Computed values

Crystal & Symmetry & Case & expt. & Functional & Result \\
\hline
Hf3S4SeTe & P3m1 & - & - & r²SCAN+D3(BJ) & a-axis lattice constant 3.683 Å; unit-cell edge length c 18.32 Å; mass per unit volume 6.717 g/cm³; average nearest-neighbour interatomic distance 2.600 Å \\
Ge1 Hf2 O8 Ti1 & Cmmm, #65 & - & - & r²SCAN & a-axis lattice constant 6.542 Å; lattice constant b 6.634 Å; unit-cell edge length c 6.169 Å; mass per unit volume 7.511 g/cm³; average nearest-neighbour interatomic distance 1.947 Å \\
epsilon-NbN & P63/mmc & at 3 GPa & NbN (hexagonal epsilon, P63/mmc) at ambient pressure: a = 2.96, c = 11.27 Å; NbN (hexagonal) at ambient pressure: density = 8.43 g/cm³ & r²SCAN & a-axis lattice constant 2.970 Å; unit-cell edge length c 11.23 Å; mass per unit volume 8.282 g/cm³; average nearest-neighbour interatomic distance 2.207 Å; minimum first-shell distance around N 2.198 Å; d_max from N to its first coordination shell 2.234 Å \\
ordered Mg0.5Cd0.25Zn0.25O & Pm, #6 & [100] axis strained uniaxially by +0.8% & - & GGA-PBEsol & a-axis lattice constant 5.362 Å; lattice constant b 3.321 Å; unit-cell edge length c 5.799 Å; mass per unit volume 4.670 g/cm³; average nearest-neighbour interatomic distance 1.991 Å; minimum first-shell distance around Mg 1.931 Å \\
Cs4BiSbO5 & Cm & - & - & r²SCAN & a-axis lattice constant 10.71 Å; lattice constant b 7.013 Å; unit-cell edge length c 8.269 Å; mass per unit volume 5.106 g/cm³; average nearest-neighbour interatomic distance 2.361 Å; lattice parameter β (conventional cell) 99.26 deg \\
Ag2 Ga1 Ge1 O6 Y1 & C2, #5 & under 1.5 GPa & - & HSE & a-axis lattice constant 5.328 Å; lattice constant b 9.291 Å; unit-cell edge length c 6.294 Å; mass per unit volume 5.861 g/cm³; average nearest-neighbour interatomic distance 1.979 Å; minimum first-shell distance around Ge 1.865 Å \\
C4H6I2N2Zn & Cmcm, #63 & - & a = 8.705, b = 11.391, c = 10.512 Å (220 K, diffraction, on the paper's own axes) & HSE06+D3 & a-axis lattice constant 8.761 Å; lattice constant b 11.26 Å; unit-cell edge length c 10.75 Å; mass per unit volume 2.514 g/cm³; average nearest-neighbour interatomic distance 1.363 Å; minimum first-shell distance around N 1.148 Å \\
Rh4InAl3 & P4/mmm & -1% biaxial strain in the (001) plane & - & r²SCAN & a-axis lattice constant 4.225 Å; unit-cell edge length c 6.301 Å; mass per unit volume 8.966 g/cm³; average nearest-neighbour interatomic distance 2.610 Å; minimum first-shell distance around Al 2.584 Å; d_max from Al to its first coordination shell 3.151 Å \\
Al1 C2 Cr2 Ti1 & P6_3/mmc, #194 & [0001] axis strained uniaxially by +1% & unstrained Al1 C2 Cr2 Ti1 (P63/mmc): density = 5.04 g/cm³ (ceramic); unstrained Al1 C2 Cr2 Ti1 (P63/mmc): a = 2.926, c = 17.867 Å (295 K, powder X-ray diffraction) & GGA-PBEsol & a-axis lattice constant 2.873 Å; unit-cell edge length c 17.85 Å; mass per unit volume 5.279 g/cm³; average nearest-neighbour interatomic distance 2.100 Å; minimum first-shell distance around C 1.946 Å; d_max from C to its first coordination shell 2.128 Å \\
C10H9BrClNO2 & P21 & - & a = 5.928, b = 7.668, c = 11.353 Å (single crystal, 110 K, single-crystal X-ray diffraction, on the paper's own axes) & HSE06+D3 & a-axis lattice constant 5.940 Å; lattice constant b 7.681 Å; unit-cell edge length c 11.43 Å; mass per unit volume 1.861 g/cm³; average nearest-neighbour interatomic distance 1.191 Å; lattice parameter β (conventional cell) 96.13 deg \\
Cu4 In1 Mn1 & F-43m, #216 & ↑↑ spin arrangement & - & GGA-PBEsol & a-axis lattice constant 6.858 Å; mass per unit volume 8.731 g/cm³; average nearest-neighbour interatomic distance 2.559 Å \\
B4 Cr3 W1 & Pc, #7 & +2.4% equibiaxial strain in (001) & - & r²SCAN & a-axis lattice constant 4.301 Å; lattice constant b 4.301 Å; unit-cell edge length c 8.185 Å; mass per unit volume 8.710 g/cm³; average nearest-neighbour interatomic distance 2.019 Å; minimum first-shell distance around W 2.250 Å \\
F3 P1 Se1 & Pmn2_1, #31 & under 8 GPa & - & HSE06+D3 & a-axis lattice constant 6.003 Å; lattice constant b 5.636 Å; unit-cell edge length c 4.313 Å; mass per unit volume 3.799 g/cm³; average nearest-neighbour interatomic distance 1.625 Å; average distance from the Se site to its first coordination shell 1.990 Å \\
N2 O1 S3 & Cc, #9 & - & a = 7.617, b = 9.23, c = 7.05 Å (93 K, X-ray diffraction, on the paper's own axes) & r²SCAN+D3(BJ) & a-axis lattice constant 7.586 Å; lattice constant b 9.021 Å; unit-cell edge length c 7.071 Å; mass per unit volume 2.157 g/cm³; average nearest-neighbour interatomic distance 1.545 Å; lattice parameter β (conventional cell) 116.9 deg \\
ZrTiGe & P-62m & at 5 GPa & - & r²SCAN & a-axis lattice constant 7.234 Å; unit-cell edge length c 3.575 Å; mass per unit volume 6.510 g/cm³; average nearest-neighbour interatomic distance 2.712 Å; minimum first-shell distance around Zr 2.627 Å; d_max from Zr to its first coordination shell 2.688 Å \\
Co6 Fe5 In1 & Immm, #71 & +0.8% equibiaxial strain in (001) & - & GGA-PBEsol & a-axis lattice constant 4.048 Å; lattice constant b 5.798 Å; unit-cell edge length c 11.98 Å; mass per unit volume 8.826 g/cm³; average nearest-neighbour interatomic distance 2.408 Å; minimum first-shell distance around Fe 2.374 Å \\